Ni8Sn in I4/mmm, tetragonal, +1.5% biaxial strain in the (001) plane; r2SCAN; theoretical band gap: 0.0 eV
platinum dibromide (PtBr2) in P2_1/c, monoclinic; PET-OMat-S (machine-learned potential); volume: 33 Å³/atom
CaAgCuSi2 in F222; HISS+SOC; theoretical band gap: 0.0 eV
Be2Cd2SeS3 in Pm; PBEsol; volume: 19 Å³/atom
Ba2ZrGeO6 in Fm-3m, cubic, on the lattice of Ba2ZrSnO6; revPBE0; theoretical smallest direct gap: 5.400 eV
Ca2LaTaO6 in R-3; SevenNet-l3i5+D3(BJ) (machine-learned potential); shear modulus (Hill average): 57.66 GPa; Young's modulus (Hill average): 149.8 GPa; elastic constant C11: 230.8 GPa; elastic constant C12: 108.8 GPa; elastic constant C13: 71.30 GPa; elastic constant C33: 174.8 GPa
Cu2TeBr6 in R-3, rhombohedral, -1.2% uniaxial strain along [1-100]; rVV10 (remark: without LO-TO splitting); highest zone-center phonon: 197 cm-1
CdHg4Zn3S8 in P3m1, trigonal; Stillinger-Weber (force field); elastic constant C44: 24.59 GPa; Poisson's ratio (Hill average): 0.337; longitudinal speed of sound in a polycrystal: 4.405 km/s; transverse speed of sound in a polycrystal: 2.183 km/s; elastic Debye temperature: 256.7 K
Hf4Al in I4/m, tetragonal; r2SCAN; formation energy: -0.1 eV/atom
AgZn2Ga in R3m, rhombohedral, +2.25% shear strain between [1-100] and [11-20]; N12; density of states within about 0.2 eV of the Fermi level: 0.281 states/eV per atom; mean Fermi velocity: 10.06 10⁵ m/s; energy relative to the unstrained cell: 0.580 meV/atom; shear stress: 0.431 GPa
TlScCdF6 in P312, trigonal, on the lattice of CsScCdF6; HSE06; lowest optical phonon at the zone centre (negative if imaginary): 22.41 cm⁻¹
MoPd5 in P-62m; PET-OMAD-S (machine-learned potential); formation energy: -0.1 eV/atom
Na2ScAsS4 in P2/m, monoclinic; RS-DDH; theoretical band gap: 2.3 eV
rubidium hexabromostannate(IV) (Rb2SnBr6) in I4/m, tetragonal; r2SCAN; volume: 35 Å³/atom
HgAlSF in P3m1, trigonal; rVV10; electron effective mass: 0.32 m_e
BaCa2Bi2 in P-3m1; PET-MAD-S 1.6+D3(BJ) (machine-learned potential); elastic constant C44: 24.02 GPa; Poisson's ratio (Hill average): 0.231; longitudinal speed of sound in a polycrystal: 3.142 km/s; transverse speed of sound in a polycrystal: 1.859 km/s; elastic Debye temperature: 179.0 K
ScIn2AlN4 in R3m, rhombohedral, -1% biaxial strain in the (0001) plane; evGW0@r²SCAN; theoretical smallest direct gap: 2.784 eV
SnGe in P3m1, trigonal, at 3 GPa; LDA; density of states within about 0.2 eV of the Fermi level: 0.115 states/eV per atom
SnGeSSe in Pmn21; LDA; electron effective mass: 0.19 m_e
Co5Ge in Amm2, orthorhombic; PBEsol+DMFT; largest lasting moment of a d shell in the paramagnet: 0.672 μB; largest instantaneous moment of a d shell: 1.567 μB; mass enhancement of the quasiparticles: 2.102
iridium (Ir), -2.25% uniaxial strain along [111], other dimensions held; HSE06; theoretical band gap: 0.0 eV [expt.: unstrained Ir (Fm-3m): band gap 0 eV (a metal, no gap)]
V5Cu in Cmmm, orthorhombic; r2SCAN; volume: 13 Å³/atom
Rb2PdF2Br2 in Pmm2, orthorhombic; PBEsol; theoretical band gap: 1.2 eV
Ge13C in I-4m2, tetragonal; r2SCAN; lattice constant a: 3.905 Å; lattice constant c: 38.76 Å; density: 5.372 g/cm³; mean distance to the nearest neighbour: 2.380 Å; shortest distance from C to its first shell of neighbours: 2.208 Å; longest distance from C to its first shell of neighbours: 2.208 Å
CdMg5S4Te2 in P3m1, trigonal; r²SCANh; theoretical smallest direct gap: 2.133 eV
RhCu7 in Fm-3m, cubic; PBEsol; formation energy: 0.0 eV/atom
Cs2Y2S3Te in P3m1; TASK; hole mass (harmonic mean over directions): 0.559 m_e
β-barium fluorozirconate, +3% biaxial strain in the (001) plane; PBEsol; theoretical band gap: 6.4 eV
Ca2Cu2Sn in Cmmm, orthorhombic; r2SCAN (remark: doubtful: it relaxed to a cell whose proportions differ from the given one's by over 8%); bulk modulus: 52 GPa
Fe2Ni3Pd in P4/mmm, tetragonal; PBEsol; lowest optical phonon at the zone centre (negative if imaginary): 97.78 cm⁻¹
Mg8Ni3Rh in C2/m, monoclinic; r2SCAN; formation energy: -0.2 eV/atom
BaSrLaHfO6 in Cm; MACE-MPA-0 (machine-learned potential); highest zone-centre vibration of the computed cell: 647.3 cm⁻¹